Simulation summary

CaZn(CN)4 (space group P4/nbm)
functional: r²SCAN
mean atomic volume: 15.7 Å³ per atom

HfTiO4 (space group Cmmm)
functional: r²SCANh
mean atomic volume: 11.4 Å³ per atom

KMnScSe3 (space group Cmcm)
functional: r²SCAN+rVV10
mean atomic volume: 25.2 Å³ per atom

NaUF6 (space group Fm-3m)
functional: r²SCAN
mean atomic volume: 20.6 Å³ per atom

Cs2NiBr6 (space group Fm-3m)
functional: r²SCAN+rVV10
mean atomic volume: 31.8 Å³ per atom

Ag5Fe3Al2O10 (space group Pm)
functional: r²SCAN
mean atomic volume: 13.2 Å³ per atom

LuTaN3 (space group Pbam)
functional: r²SCAN
mean atomic volume: 12.7 Å³ per atom

LuO(OH) (space group Pnma)
functional: r²SCANh
mean atomic volume: 11.3 Å³ per atom

Rb2Ni3Te4 (space group Fmmm)
functional: r²SCAN
mean atomic volume: 29.8 Å³ per atom

Cs2CrTiCl6 (space group C2)
functional: r²SCAN+U
mean atomic volume: 28.9 Å³ per atom

PmAuSb (space group P63/mmc)
functional: r²SCAN
mean atomic volume: 25.6 Å³ per atom

YBeGa (space group P-6m2), no spin
functional: r²SCAN
mean atomic volume: 18.4 Å³ per atom

NaSnC3 (space group P-3m1)
functional: r²SCAN+rVV10
mean atomic volume: 16.8 Å³ per atom

BiCrO3 (space group Cmcm)
functional: r²SCAN+U
mean atomic volume: 11.9 Å³ per atom
measured: BiCrO3 (C2/c): volume 11.79 Å³/atom (130 K, diffraction)

LiIn2AlS5 (space group P21)
functional: PBE
mean atomic volume: 24.4 Å³ per atom

AgHg2AuO4 (space group P-1)
functional: vdW-DF3-opt2
mean atomic volume: 15.2 Å³ per atom

CsMoBr3 (space group P-6m2)
functional: r²SCAN+rVV10
mean atomic volume: 30.5 Å³ per atom

K2SrP6 (space group R-3m)
functional: LAK
mean atomic volume: 27.4 Å³ per atom

Ra2CuAlS4 (space group Fddd)
functional: HSE06
mean atomic volume: 26.0 Å³ per atom

Rb3Mo2Cl9 (space group R3m)
functional: PBE
mean atomic volume: 29.2 Å³ per atom
measured: Rb3Mo2Cl9 (P63/mmc): volume 27.00 Å³/atom (diffraction)

Be2(BO3)Br (space group C2)
functional: r²SCAN+rVV10
mean atomic volume: 13.3 Å³ per atom

RbBrCl2 (space group P6222)
functional: r²SCAN
mean atomic volume: 34.9 Å³ per atom

Mn3CrTe4 (space group P63/mmc)
functional: r²SCAN+rVV10
mean atomic volume: 23.8 Å³ per atom

TlFeCrF6 (space group P42/mmc)
functional: r²SCAN+U
mean atomic volume: 14.5 Å³ per atom